When NaCdHBr2 (space group Pmmm) is calculated with PBEsol, the electron effective mass is 0.37 m_e.
Measurements on unstrained LuVO4 (I41/amd) find a highest zone-centre phonon of 901 cm⁻¹ (Raman). When zircon-type lutetium orthovanadate (space group I4_1/amd) (+1.5% uniaxial strain along [001]) is calculated with PET-OMat-S (machine-learned potential) (remark: without LO-TO splitting), the top zone-centre optical mode is 874 cm⁻¹.
We ran HSEsol on KBiHf2O6 (space group Fm-3m) and found that its computed bandgap energy is 2.0 eV.
When Rb2InGaSe4 (space group I-42m) is calculated with PBEsol, the elastic constant C33 is 76.87 GPa and the elastic constant C44 is 10.35 GPa.